Q: What does PET-MAD-S 1.6 (machine-learned potential) give for stannite-type Cu2HgSnSe4?
A: The ΔH_f is -0.33 eV/atom.

In experiments on GaP (F-43m), the volume is 20.24 Å³/atom (diffraction).
Q: What does PET-MAD-S 1.6 (machine-learned potential) give for wurtzite gallium(III) phosphide?
A: The volume per atom is 20.2 Å³ per atom.

Q: What does LAK give for Ta2W2Ge3Si5 (No. 6)?
A: The electronic density of states near the Fermi level (within about 0.4 eV) is 0.233 states/eV per atom.

Q: What does MACE-MPA-0 (machine-learned potential) give for NiAu (R-3m) (-1% biaxial strain in the (0001) plane)?
A: The energy difference ΔE with respect to the unstrained lattice is 2.353 meV/atom and the mean in-plane stress (negative in compression) is -2.639 GPa.

Task: estimate the PBEsol result for CaMgCuO3 (Imm2) (at 4 GPa).
Answer: unit-cell parameter a 3.022 Å, unit-cell parameter b 3.717 Å, lattice parameter c 11.51 Å, crystal density 4.518 g/cm³, mean distance to the closest neighbouring atom 1.960 Å and shortest Cu nearest-neighbour distance 1.863 Å

Task: estimate the PBE result for NaPdNi2Sb2 (No. 65).
Answer: net magnetization 0.00 μB per atom

Q: What does r²SCAN give for MoSiC2 (No. 156) ([0001] axis strained uniaxially by -1.5%)?
A: The volume per atom is 11.5 Å³ per atom.

Q: What does PBE give for CaVS3 (No. 99)?
A: The net magnetization is 0.20 μB per atom.

As measured, unstrained InAgTe2 (I-42d) has a volume of 33.02 Å³/atom (diffraction).
Q: What does PBE give for InAgTe2 (No. 113) (ε_biax = +3% in the (100) plane)?
A: The volume per atom is 30.6 Å³ per atom.

Q: What does PBEsol give for beta-tridymite silicon dioxide (ε_biax = +1.2% in the (0001) plane) (remark: doubtful)?
A: The hole conductivity effective mass (directional harmonic mean) is 1.492 m_0.

Task: estimate the LDA result for TaNiGe2Si2 (No. 22).
Answer: ΔH_f -0.04 eV/atom

Task: estimate the PET-MAD-S 1.6 (machine-learned potential) result for SnGeSi (No. 8).
Answer: volume per atom 25.5 Å³ per atom